Calculated properties

Within PBE, TiNi₂Zn₂ intermetallic (I4/mmm, no. 139) is found to have an atomic volume of 13.2 Å³ per atom.
Within r2SCAN+rVV10, hafnium nitride chloride (HfNCl) (P4/nmm, no. 129) is found to have an atomic volume of 16.8 Å³ per atom.
Within r2SCAN, TiNb₂ intermetallic (Cmcm, no. 63) is found to have an atomic volume of 17.7 Å³ per atom.
Within r2SCAN+rVV10, sodium tin antimonide (NaSn₂Sb₂) (R3̄m, no. 166) is found to have an atomic volume of 30.3 Å³ per atom.
Within r2SCAN+rVV10, RbAuC4 (Fmmm) is found to have an atomic volume of 17.6 Å³ per atom.
RaInSn4 (P6/mmm) was studied in r2SCAN+rVV10, where its atomic volume equals 31.0 Å³ per atom.
Bi₂GeWO₈ (I4̄, no. 82) was studied in r2SCAN, where its atomic volume equals 12.9 Å³ per atom.
Within LDA, lithium thorium copper phosphide (LiThCuP₂) (Pnma, no. 62) is found to have an atomic volume of 16.7 Å³ per atom.
SrCs₂GeO₄ (P2₁/m, no. 11) was studied in r2SCAN, where its atomic volume equals 20.9 Å³ per atom.
Within r2SCAN, dysprosium disulfide (DyS₂) (P4/nmm, no. 129) is found to have an atomic volume of 19.6 Å³ per atom.
calcium scandium sulfide (CaScS₂) (R3̄m, no. 166) was studied in r2SCAN, where its atomic volume equals 20.0 Å³ per atom.
Within r2SCAN, Ho₂VO₈P (I4̄m2, no. 119) is found to have an atomic volume of 12.4 Å³ per atom.
cesium lanthanum telluride (CsLa₂Te₃) (P6̄m2, no. 187) was studied in BEEF-vdW, where its atomic volume equals 41.9 Å³ per atom.
Within r2SCAN, calcium aluminum silicide (CaAlSi) (P6₃/mmc, no. 194) is found to have an atomic volume of 22.4 Å³ per atom.
lithium copper cobalt oxide (Li₅Cu₃Co₂O₁₀) (C2/m, no. 12) was studied in r2SCAN+U, where its atomic volume equals 8.8 Å³ per atom.
LuCu₂Be₂ intermetallic (I4/mmm, no. 139) was studied in PBEsol, where its atomic volume equals 13.1 Å³ per atom.
Within r2SCAN, rubidium metatitanate (Rb₂TiO₃) (P2₁/m, no. 11) is found to have an atomic volume of 18.1 Å³ per atom.
Within r2SCAN, TiGeSi (Cmcm, no. 63) is found to have an atomic volume of 15.2 Å³ per atom.
Within PBE, LiRhCu intermetallic (P3m1, no. 156) is found to have an atomic volume of 13.1 Å³ per atom.
In experiments on LiZnP (F-43m), the volume is 16.08 Å³/atom (diffraction). lithium zinc phosphide (LiZnP) (P4/nmm, no. 129) was studied in r2SCAN, where its atomic volume equals 16.2 Å³ per atom.
Zr2B2S (P63/mmc) was studied in PBE, where its atomic volume equals 13.1 Å³ per atom.
Experimentally, AlAsO4 (P3121) has a volume of 13.63 Å³/atom (293 K, diffraction). aluminum arsenate (AlAsO₄) (I4₁md, no. 109) was studied in r2SCAN, where its atomic volume equals 9.0 Å³ per atom.
Within r2SCAN, Li₆O₄ (P3₁, no. 144) is found to have an atomic volume of 8.6 Å³ per atom.
Within r2SCAN+rVV10, calcium tin selenide (Ca₃SnSe₄) (Pm3̄m, no. 221) is found to have an atomic volume of 26.1 Å³ per atom.